Calculated properties

Within HSE06, GaCo2Zn (Fm-3m) is found to have a mean atomic volume of 11.4 Å³/atom.
Experimentally, unstrained InYO3 (P63cm) has a band gap of 3.8 eV (powder, diffuse reflectance edge). Within optB86b-vdW, orthorhombic perovskite InYO3 (+1.5% [001]/[010] shear strain) is found to have a theoretical VBM–CBM gap of 2.83 eV.
Rh2Cu (I4/mmm) was studied in PBEsol, where its mean atomic volume equals 12.9 Å³/atom.
Ru3TiB (Pm-3m) was studied in LDA, where its formation enthalpy equals -0.27 eV per atom.
SnZrHf2Se2S6 (Cm) was studied in vdW-DF (remark: doubtful: it includes the strain energy of another functional's geometry), where its mixing energy relative to Hf2ZrSnSe8 and Hf2ZrSnS8 in the C2/m structure equals 3.574 meV atom⁻¹.
Within HISS, La2NiZnC (P4/mmm) is found to have a mean atomic volume of 21.2 Å³/atom.
Within r2SCAN, BiLaCs2S4 (P2/m) is found to have a crystal density of 4.842 g/cm3, an average nearest-neighbour interatomic distance of 3.040 angstrom, a cell length a of 7.377 angstrom, a unit cell dimension b of 4.267 angstrom, a cell parameter along the c axis of 8.448 angstrom and a β (conventional cell) of 106.9 deg.
Ra3SrSe4 (Cmmm) was studied in PBEsol, where its ε_s equals 14.2.
Within MACE-MPA-0+D3(BJ) (machine-learned potential), InSiTe3 (P-31m) is found to have a mean atomic volume of 30.8 Å³/atom.
ordered WTe0.25Se1.75 (Cm) was studied in LDA (remark: doubtful: it includes the strain energy of another functional's geometry), where its mixing energy relative to WSe2 and WTe2 in the P63/mmc structure equals 8.480 meV atom⁻¹.
BaSr (Cmmm) was studied in SG4, where its mean density of states in a window of roughly ±0.2 eV centred on E_F equals 1.130 states/eV per atom, its average electron speed at the Fermi level equals 3.138 10⁵ m/s, its direction-averaged Drude plasma frequency equals 2.577 eV and its bulk resistivity × MFP, directional mean equals 28.82 10⁻¹⁶ Ω m².
Within r2SCAN+rVV10, GaIn5Se3S3 (P3m1) (remark: doubtful: it includes the strain energy of another functional's geometry) is found to have a formation enthalpy of -0.69 eV per atom.
Ag2InAlO4 (P-3m1) (on the lattice of Ag2InGaO4) was studied in LDA, where its theoretical VBM–CBM gap equals 0.64 eV.
ordered LiGaSTe0.5Se0.5 (C2) was studied in r2SCAN, where its effective mass of electrons equals 0.33 m_e.
Ni3Ca (R-3m) was studied in HSE06 (remark: doubtful: the cells may be in different spin or electronic states, so their differences needn't come from the stated change), where its formation enthalpy equals 0.06 eV per atom.
Experiment gives unstrained YVO4 (I41/amd) a band gap of 3.8 eV. Within PBEsol, scheelite-type YVO4 (I41/a) (+2% uniaxial strain along [001], other dimensions held) is found to have a theoretical VBM–CBM gap of 2.78 eV.
Sr4SbBiO (I4mm) was studied in PBEsol (remark: doubtful), where its ε_s equals 20.2.
PtAg3 (P4/mmm) was studied in PET-OMAD-S (machine-learned potential), where its bulk modulus K equals 142 GPa.
Fe2ErSi2 (I4/mmm) ((001) in-plane biaxial strain of -1%) was studied in WC, where its magnetic moment equals 0.41 μB per atom.
Within PBEsol, Cs2SrMnBr6 (Fm-3m) is found to have a bulk modulus K of 24 GPa.
ordered Hf0.2Zr0.8S2 (C2/m) was studied in GW (G₀W₀@r2SCAN), where its theoretical lowest direct band-gap energy E_dir equals 2.024 eV.
Within HISS+SOC, Cr5Mo3 (P4/mmm) (remark: doubtful) is found to have a mean density of states in a window of roughly ±0.2 eV centred on E_F of 0.364 states/eV per atom.
Within HSE06, ordered Sc0.25Ga0.25Al0.5N (Pmm2) is found to have a theoretical VBM–CBM gap of 3.79 eV.
InAl3B2As6 (P3m1) was studied in sX-LDA, where its theoretical VBM–CBM gap equals 0.00 eV.
Zn2La3Ge (Cmmm) was studied in HSE06 (remark: without LO-TO splitting), where its maximum zone-center phonon frequency (no LO-TO splitting) equals 155 cm⁻¹.
Within HSE06, CaCsP (P4/nmm) (under an applied pressure of 4 GPa) is found to have a theoretical lowest direct band-gap energy E_dir of 2.462 eV.
Al3Ru2 (P-3m1) was studied in LDA, where its mean atomic volume equals 14.9 Å³/atom.
CaBa2F6 (Immm) was studied in r2SCAN (remark: without LO-TO splitting), where its maximum zone-center phonon frequency (no LO-TO splitting) equals 335 cm⁻¹.
Ru4NiRh3P4 (P-43m) was studied in r2SCAN+rVV10, where its mean atomic volume equals 13.7 Å³/atom.
SnTiSr2O6 (I4/m) was studied in PET-OMat-S (machine-learned potential) (remark: without LO-TO splitting), where its maximum zone-center phonon frequency (no LO-TO splitting) equals 757 cm⁻¹.
When unstrained V2O3 (R-3c) is measured, the ordered moment is 1.2 μB (for V). Within SOGGA11, corundum-type V2O3 (uniaxially strained by +0.8% along [0001]) is found to have a mean density of states in a window of roughly ±0.2 eV centred on E_F of 0.630 states/eV per atom, a spin polarisation in the vicinity of the Fermi level of 56.45 % and a largest on-site spin moment of 1.060 μ_B.
Within PET-OMAD-S+D3(BJ) (machine-learned potential), 1T-HfSe2 (P-3m1) (uniaxially strained by -0.8% along [11-20]) is found to have a mean atomic volume of 22.4 Å³/atom.